First-principles data

SnPbGe2Se4 (Pm) was studied in DFT (LDA), where its theoretical band gap equals 0.57 eV.

Within PBE0@PBE, the (11-20) surface of InAl2BP4 (P3m1) (thickness t = 5.6 Å) is found to have a theoretical band gap of 1.76 eV.

Within rev-vdW-DF2, TiNb3Ru6Al2 (P-3m1) is found to have a theoretical band gap of 0.00 eV.

Within DFT-PBEsol, the (110) surface of WP (I41md) (5.7 Å film) is found to have a theoretical band gap of 0.00 eV. Measurements on bulk WP (B31, Pnma) find a band gap of 0 eV (a metal, no gap).

Within DFT-PBEsol, the (11-20) surface of ordered Mg0.75Zn0.25O (R-3m) (thickness t = 4.5 Å) is found to have a theoretical band gap of 0.68 eV.

Within r2SCAN+D3(BJ), the (11-20) surface of scandium gallium carbide ScGa3C3 (P-6m2) (thickness t = 6.9 Å) is found to have a theoretical band gap of 0.50 eV.

Within DFT-PBEsol, the magnesium cadmium zinc oxide MgCd2Zn3O6 (R3) is found to have a theoretical band gap of 0.61 eV.

cubic zinc monoselenide was studied in HSE06@PBE, where its theoretical band gap equals 2.37 eV. When ZnSe (F-43m) is measured, the band gap is 2.7 eV (p-type).

Within DFT-PBE, the (001) surface of rutile-type zirconium oxide (P42/mnm) (thickness t = 4.8 Å) is found to have a theoretical band gap of 2.49 eV. Experiment gives bulk ZrO2 (phase not stated) a band gap of 5.8 eV.

Within DFT-r2SCAN, beta-trigermanium tetranitride is found to have a theoretical band gap of 2.71 eV.

Within GLLB-SC, a freestanding sheet of Mo4Te3SSe4 is found to have a theoretical band gap of 1.78 eV.

the barium strontium titanium oxide Ba2SrTi3O9 (P-3m1) was studied in LAK, where its theoretical band gap equals 2.36 eV.

The (010) surface of PbSO3 (P21/m) (10.8 Å film) was studied in HSE06@PBE, where its theoretical band gap equals 4.16 eV.

Within PBEsol+D3(BJ), ordered Zn0.5Cd0.5O (P4/mmm) is found to have a theoretical band gap of 0.00 eV.

Within PBEsol0, the (11-20) surface of SiGe (P3m1) (4.0 Å film, hydrogen-capped) is found to have a theoretical band gap of 3.46 eV. Measurements on Si0.5Ge0.5 (alloy, amorphous) find an optical gap of 1.43 eV (film, hydrogenated a-Si,Ge:H, about 50 at.% Ge, magnetron sputtered, Tauc plot).

Na3BSe3 (C2/c) was studied in DFT-r2SCAN, where its theoretical band gap equals 2.45 eV.

Within DFT-PBE, the (001) surface of intermetallic Co2Cu2Al (I4/mmm) (thickness t = 7.3 Å) is found to have a theoretical band gap of 0.00 eV.

A thin (100)-oriented layer of intermetallic Pt3Au2Cu (~9 Å thick, indexed on the ordered crystal's axes, outermost Au replaced by Ag) was studied in revPBE, where its theoretical band gap equals 0.00 eV.

Within DFT-PBE, the (11-20) surface of hcp titanium (thickness t = 4.3 Å) is found to have a theoretical band gap of 0.00 eV. When bulk Ti (P63/mmc) is measured, the band gap is 0 eV (a metal, no gap).

A thin (101)-oriented layer of intermetallic NiCu (slab thickness ca. 8 Å, Miller indices {111} in the underlying cubic lattice, Ru substitution at the outermost Cu positions) was studied in RPBE, where its theoretical band gap equals 0.00 eV.

zincblende gallium monophosphide was studied in PBE0@PBE, where its theoretical band gap equals 2.90 eV. Experimentally, GaP (F-43m) has a band gap of 2.2 eV (surface-barrier photoresponse).

Within PW91, vanadium(IV) sulfide (P-3m1) is found to have a theoretical band gap of 0.00 eV.

The (010) surface of Hf2CN (C2/m) (6.5 Å film) was studied in DFT-PBE, where its theoretical band gap equals 0.00 eV.

The (111) surface of germanium-I (6.7 Å film with H-terminated surfaces) was studied in HSEsol, where its theoretical band gap equals 1.21 eV.